We ran PBE on CaHF3 (Pna21) and found that its calculated direct band gap is 7.08 eV.

We ran r2SCAN on IrMo (P4/mmm, no. 123) and found that its cell volume per atom is 14.8 A^3/atom. In experiments on IrMo (Pmma), the volume is 14.64 Å³/atom (diffraction).

When NiBaTeO6 (P312, no. 149) (element: Li) is calculated with the filling of voids (a learned potential's choice of filling), the lithium atoms accommodated per host formula unit is 1.

We ran r2SCAN+U on CrMn2Cl6 (Pnnm, no. 58) and found that its theoretical density is 3.05 g cm⁻³.

We ran PBEsol+DMFT at 600 K on 4H hexagonal perovskite CrBaO3 and found that its magnetic-ion share of the DMFT DOS at the gap edge where that share is smaller (0 if gapless or if a wide band sets the gap) is 0.0 % and its mean long-time local moment on chromium in dynamical mean-field theory is 1.7 μB.

We ran PBE on bismuth arsenate (BiAsO4) (P3_121, no. 152) and found that its theoretical density is 5.51 g cm⁻³ and its E_coh per atom is 4.29 eV atom⁻¹. As measured, BiAsO4 (phase not stated) has a density of 7.14 g/cm³.

When BaPdP2 (I4/mmm) (no spin) is calculated with r2SCAN, the cell volume per atom is 24.0 A^3/atom.

When ReDyB3 (P2_1/m, no. 11) is calculated with PBE (remark: 4f moments left out), the magnetic moment per atom is 0.00 μB per atom.

We ran r2SCAN+U on spinel cobalt orthogermanate and found that its cell volume per atom is 10.3 A^3/atom.

We ran r2SCAN+U on FeInI4Br (P1) and found that its theoretical density is 3.56 g cm⁻³ and its energy above the lowest-energy combination of other phases is 70 meV/atom.

We ran r2SCAN on barium squarate (BaC4O4) (I4/mcm, no. 140) and found that its cell volume per atom is 14.0 A^3/atom. Measurements on it find a volume of 13.94 Å³/atom (diffraction).

When LiNi2F5 (I41/amd) is calculated with r2SCAN+U, the theoretical density is 3.63 g cm⁻³ and the energy above the lowest-energy combination of other phases is 95 meV/atom.

We ran r2SCAN on potassium hexafluoroiridate(V) (KIrF6) (R-3, no. 148) and found that its highest magnetic moment on any atom is 0.90 μB, its saturation magnetization is 0.00 T and its E(lowest non-FM order) − E(FM) is -2 meV per magnetic atom.

When CuCs2O2 (Ibam, no. 72) is calculated with r2SCAN, the highest magnetic moment on any atom is 0.58 μB, the saturation magnetization is 0.00 T and the E(lowest non-FM order) − E(FM) is -6 meV per magnetic atom.

We ran r2SCAN+rVV10 on BaInSe2Cl (Pmc21) and found that its magnetic moment per atom is 0.00 μB per atom.

When TiWP2 (P-6m2) is calculated with PBE, the cell volume per atom is 14.9 A^3/atom.

When iron tetrapolyvanadate (Fe2V4O13) (C2, no. 5) is calculated with r2SCAN+U, the E_form is -2.10 eV atom⁻¹.

We ran r2SCAN on NiFe3As2 (P4mm, no. 99) and found that its E_form is -0.07 eV atom⁻¹.

When ilmenite-type lithium niobate is calculated with PBE, the theoretical density is 4.28 g cm⁻³, the energy above the lowest-energy combination of other phases is 18 meV/atom and the E_coh per atom is 6.15 eV atom⁻¹. Experiment gives LiNbO3 (trigonal, R3c) a density of 4.64 g/cm³ (X-ray density).

We ran r2SCAN+U on MoNb2KF6 (R-3m, no. 166) and found that its E_form is -2.14 eV atom⁻¹.

When sodium manganese dioxide (NaMnO2) (I4_1/a, no. 88) is calculated with r2SCAN, the theoretical density is 4.34 g cm⁻³, the energy above the lowest-energy combination of other phases is 60 meV/atom and the E_coh per atom is 4.51 eV atom⁻¹. In the lab, NaMnO2 (β, Pmmn) shows a density of 4.2 g/cm³.

We ran r2SCAN+U on CrBaF4 (Cmc2_1, no. 36) and found that its E_form is -3.44 eV atom⁻¹.

When SrBa3I8 (I4/mmm, no. 139) is calculated with r2SCAN, the magnetic moment per atom is 0.00 μB per atom.

We ran HSE06 on Mg2Ca3SrP4 (P2_1, no. 4) and found that its calculated direct band gap is 2.22 eV.